DFT results

ordered Sc0.875In0.125N (space group #12), (010)-plane biaxial strain: +1%, cell clamped out of plane; r2SCAN+D3(BJ)-ATM (remark: doubtful); electron effective mass m*: 0.32 m_0
Zn4RbAs3 (space group #123), +0.8% [110] uniaxial strain; DFT-PBEsol; computed electronic band gap: 0.00 eV; vs measured: unstrained Zn4RbAs3 (P4/mmm): band gap 0.58 eV (polycrystal, Arrhenius fit of intrinsic resistivity above 595 K)